| crystal | symmetry | system | functional | volume [Å³/atom] | observed |
|---|---|---|---|---|---|
| monoclinic FeCoB2 | P21/m, monoclinic | +4.5% axial strain in the [001] direction | MACE-MPA-0 (machine-learned potential) | 7.9 | - |
| tetragonal BaFe2PAs | I4mm, tetragonal | -1.5% (110) biaxial strain | SCAN | 18.0 | - |
| cubic Ta4C | Pm-3m, cubic | - | PBEsol | 15.8 | - |
| tetragonal NaMgSb | P4/nmm, tetragonal | - | MACE-MPA-0 (machine-learned potential) | 27.7 | volume = 27.57 Å³/atom (diffraction) |
| Sn3Ge3N8 | R-3m | +0.75% biaxial strain in the (0001) plane | PBEsol | 11.7 | - |
| gallium phosphide (GaP) | - | - | PBEsol | 20.1 | volume = 20.24 Å³/atom (diffraction) |
| orthorhombic ordered Hf0.2Zr0.4Ti0.4N | Immm, orthorhombic | -1% (001) biaxial strain | PET-OMat-S (machine-learned potential) | 11.0 | - |
| orthorhombic Ga2AlP2As | Imm2, orthorhombic | - | PET-OMat-S (machine-learned potential) | 21.7 | - |